Simulation summary

1. RbHS (Cmcm), +2% biaxial strain in the (001) plane: r2SCAN length of lattice vector a 5.062 angstrom, length of lattice vector b 7.350 angstrom, cell parameter along the c axis 8.599 angstrom, mass density 2.461 g cm⁻³, mean nearest-neighbour distance 2.010 angstrom, shortest S nearest-neighbour distance 1.347 angstrom
2. wurtzite GaN (P63mc), +2% biaxial strain in the (10-10) plane: PBEsol volume 11.7 Å³ per atom; vs observed: unstrained GaN (P63mc): volume 11.52 Å³/atom (diffraction)
3. Ir2PdGe3 (P4/mmm): PBEsol average DOS within approximately ±0.2 eV of the Fermi level 0.741 states/eV per atom, isotropic shear modulus μ (Hill approximation) 25.70 GPa, VRH-averaged elastic modulus E 73.74 GPa, elastic stiffness constant C11 215.4 GPa, elastic stiffness constant C12 172.2 GPa, elastic stiffness constant C13 177.6 GPa
4. trigonal Mg1 Y2 Zn6 (P-3m1): BEEF-vdW average DOS within approximately ±0.2 eV of the Fermi level 0.709 states/eV per atom
5. MgCd3Hg2S6 (P3m1), +0.8% uniaxial strain along [11-20]: HSE06 calculated VBM–CBM gap 1.34 eV
6. trigonal Al1 Ga1 N3 Sc1 (P3m1): PBEsol Debye temperature ΘD from the average sound velocity 811.5 K
7. hexagonal Ga3 Ge2 Ti3 Zn1 (P-62m), constrained to the Sc3ZnGa3Ge2 lattice: r2SCAN average DOS within approximately ±0.2 eV of the Fermi level 0.735 states/eV per atom
8. cubic Cu1 In1 Pd2 (Fm-3m): PBEsol average DOS within approximately ±0.2 eV of the Fermi level 0.408 states/eV per atom, Fermi-surface average of vF 7.970 10⁵ m/s
9. trigonal Cd1 Sn1 Te2 (P3m1), biaxial ε∥ = -1.5%, (0001) plane: HSEsol calculated minimum direct band gap 0.403 eV
10. KMg4Sb3 (P4/mmm): MS0 E_form -0.47 eV/atom
11. tetragonal Au4 Mn1 (I4/m): PBEsol (remark: without LO-TO splitting) ω_max(Γ) 170 1/cm
12. tetragonal Au2 Ba1 Sr1 (P4/mmm): PBEsol K0 42 GPa